Crystal; Space group; System; Method; Result; observed
TiTaCN; R3m; -; r2SCAN+rVV10; "density of states within about 0.2 eV of the Fermi level 0.317 states/eV per atom; mean Fermi velocity 7.044 10⁵ m/s"; -
beta-Lu2Si2O7; -; with the lattice vectors of Sc2Si2O7; PET-OMat-S+D3(BJ) (machine-learned potential); lowest optical phonon at the zone centre (negative if imaginary) 88.84 cm⁻¹; -
SnGe5Si2; P3m1; -1.5% strain applied along the [0001] axis; PET-OMat-S (machine-learned potential); volume 24.1 Å³ per atom; -
AgMgAuSn; F-43m; under 1.5 GPa; DFT (PBEsol); "density of states within about 0.2 eV of the Fermi level 0.300 states/eV per atom; mean Fermi velocity 8.827 10⁵ m/s"; -
HfTe2; -; atomically thin sheet; DFT (PBEsol); "density of states within about 0.2 eV of the Fermi level 0.292 states/eV per atom; mean in-plane Young's modulus of the sheet 47.75 N/m"; -
zinc-blende AlAs; -; -1.2% strain applied along the [001] axis; DFT (PBE); volume 23.4 Å³ per atom; unstrained AlAs (F-43m): volume = 22.67 Å³/atom (diffraction)
Ga5AlP6; P3m1; -1% strain applied along the [1-100] axis; DFT (PBE); mean electron effective mass 0.33 electron masses; -
Al2PAs; P-4m2; -; DFT (PBEsol); calculated smallest direct gap 1.333 eV; -
GaB5P6; Cm; +1.5% biaxial strain in the (001) plane, other dimensions held; DFT (PBE); "energy relative to the unstrained cell 6.619 meV/atom; mean in-plane stress, positive in tension 5.362 GPa"; -
Ta2MoSi6; C222; -; DFT (PBEsol); "density 8.268 g/cm³; mean distance to the nearest neighbour 2.547 Å; lattice constant a 4.693 Å; lattice constant b 8.215 Å; lattice constant c 6.526 Å; mean distance from the Mo site to its 10 nearest neighbours 2.657 Å"; -
24R-SiC; R3m; +2% biaxial strain in the (0001) plane; mBJ; mean electron effective mass 0.47 electron masses; unstrained SiC (alpha, wurtzite, P63mc): electron mass = 0.6 m_e (300 K)
Li4SiGeO6; Cm; -1.2% strain applied along the [001] axis; DFT (PBEsol); calculated smallest direct gap 4.510 eV; -